Calculations on InBPAs in R3m with PBE+D3(BJ) yield a lowest zone-centre optic mode frequency (negative when imaginary) of 70.20 cm⁻¹.
Calculations on MgSiAs$_2$O$_8$ in Amm2 (uniaxially strained by +2% along [010], zero transverse strain) with PBEsol (remark: doubtful) yield a directionally averaged hole effective mass (harmonic mean) of 2.635 m_e.
Calculations on LiMg$_{14}$Ga in Amm2 with PBE yield a calculated energy gap of 0.00 eV.
Calculations on InGa$_3$N$_4$ in P-6m2 with PBE yield an effective mass of electrons of 0.10 m_e.
Calculations on ReTe$_2$ in P6$_3$/mmc with PBE yield a calculated energy gap of 0.00 eV.
Calculations on Ga$_3$P$_2$As in P3m1 (ε$_{biax}$ = -1.6% in the (0001) plane) with LDA+SOC yield a directionally averaged hole effective mass (harmonic mean) of 0.163 m_e.
Calculations on ZrNbTi$_2$O$_8$ in C222 with r2SCAN yield a largest local magnetic moment (spin contribution) of 0.346 μ_B.
With r2SCAN, we obtain for CuPt-ordered GaAlAs$_2$ (P = 2 GPa) (remark: without LO-TO splitting) a maximum zone-center phonon frequency (no LO-TO splitting) of 375 cm⁻¹.
With LDA, we obtain for B2 NiAl (P = 8 GPa) a density of electronic states g(E) within roughly 0.2 eV on either side of the Fermi level of 0.380 states/eV per atom and an avg. Fermi velocity v$_F$ of 7.748 10⁵ m/s.
With GW (G₀W₀@PBE), we obtain for Sn$_4$SSe$_3$ in Pm (P = 6 GPa) (remark: doubtful: the step to a band edge, which was taken from another method's bands, may not hold here) a calculated smallest direct gap of 0.405 eV. As measured, Sn4SSe3 (alloy, Pnma) at ambient pressure has a band gap of 0.99 eV (77 K).
Calculations on spinel Co$_3$S$_4$ (ε$_{biax}$ = +1.5% in the (001) plane) with PBEsol yield a density of electronic states g(E) within roughly 0.4 eV on either side of the Fermi level of 0.611 states/eV per atom, a total energy per atom referenced to zero strain of 4.080 meV/atom and an average in-plane stress (tensile positive) of 3.226 GPa.
Calculations on TaNb$_2$AsO$_{10}$ in P-4 with PBE yield a calculated energy gap of 2.75 eV.
With PET-OMAD-S (machine-learned potential), we obtain for Mg$_5$Hg$_3$S$_4$Se$_4$ in R3m (ε$_{biax}$ = +3% in the (0001) plane) a total energy per atom referenced to zero strain of 11.69 meV/atom and an average in-plane stress (tensile positive) of 2.425 GPa.
With PBE+D3(BJ), we obtain for 2H ε-GaSe an atomic volume of 24.4 Å³ per atom. As measured, GaSe (P-6m2) has a volume of 24.14 Å³/atom (diffraction).
Calculations on Al$_6$Se$_7$ in P2$_1$/m with PET-OMat-S (machine-learned potential) (remark: without LO-TO splitting) yield a maximum zone-center phonon frequency (no LO-TO splitting) of 414 cm⁻¹.
Calculations on Hf2CN in Cm with PET-OMAD-S (machine-learned potential) yield an atomic volume of 11.8 Å³ per atom.
Calculations on monoclinic Sr2HfRuO6 in C2/m, no. 12 (+4.5% isotropic strain within the (001) plane) with vdW-DF-cx yield a net magnetization of 0.20 μB per atom.
Calculations on tetragonal Sr$_2$MgWO$_6$ with LDA (remark: doubtful: it includes the strain energy of another functional's geometry) yield a relative total energy (P4/mbm phase taken as zero) of -183.9 meV/atom.
Calculations on NaLiSbNbO$_6$ in R3 with SevenNet-l3i5+D3(BJ) (machine-learned potential) (remark: without LO-TO splitting) yield a maximum zone-center phonon frequency (no LO-TO splitting) of 845 cm⁻¹.
Calculations on YSc$_4$GaN$_6$ in Cm with r²SCAN+rVV10 yield a formation energy per atom of -1.84 eV atom⁻¹.
Calculations on AuBiPI in R3m with PBEsol yield an atomic volume of 27.8 Å³ per atom.
With HSE06@PBE, we obtain for HfSiO$_4$ in Fmmm a calculated energy gap of 5.92 eV. Experiment gives HfSiO4 (amorphous) a band gap of 6.0 eV.
Calculations on Bi5SbS6 in P3m1 with PBE+D3(BJ) yield a formation energy per atom of -0.38 eV atom⁻¹.
Calculations on HfSnGe2O8 in I-4 (-0.8% uniaxial strain along [001]) with PBEsol yield an atomic volume of 10.3 Å³ per atom.
Calculations on MgCdSn$_2$Sb$_4$ in I-4 with PBEsol yield a formation energy per atom of -0.04 eV atom⁻¹.
Calculations on Pt2GeSi in P21/m with PBEsol yield an atomic volume of 15.5 Å³ per atom.
With MEAM (force field), we obtain for MnNi$_3$ in Pm-3m (ε$_{biax}$ = -0.8% in the (110) plane) a total energy per atom referenced to zero strain of 1.377 meV/atom and an average in-plane stress (tensile positive) of -2.457 GPa.
With PBE+D3(BJ), we obtain for ZrPtS4 in P2/m (-2% biaxial strain in the (100) plane) an atomic volume of 19.2 Å³ per atom.
With HSE06@PBE, we obtain for Mg$_3$Zn$_5$O$_8$ in Pm (uniaxial strain ε = +2% along [001]) a calculated smallest direct gap of 3.354 eV.
With CHGNet 0.3.0 (machine-learned potential), we obtain for OI-HfO$_2$ (ε$_{biax}$ = +1.6% in the (001) plane) a total energy per atom referenced to zero strain of 6.615 meV/atom and an average in-plane stress (tensile positive) of 5.487 GPa.
Calculations on zinc blende SiGe (uniaxial strain ε = -1% along [111]) with PET-OMAD-S (machine-learned potential) yield a total energy per atom referenced to zero strain of 0.791 meV/atom and a σ$_{uniaxial}$ (tensile > 0) of -1.297 GPa.
With PBE, we obtain for CSi2O6 in C222 a mass density of 2.541 g/cm3, a mean distance to the closest neighbouring atom of 1.493 Å, a lattice parameter along the a axis of 4.937 Å, a unit-cell parameter b of 8.202 Å, a lattice parameter c of 5.298 Å and a ⟨d⟩ from the C site to its 4 NNs of 1.385 Å.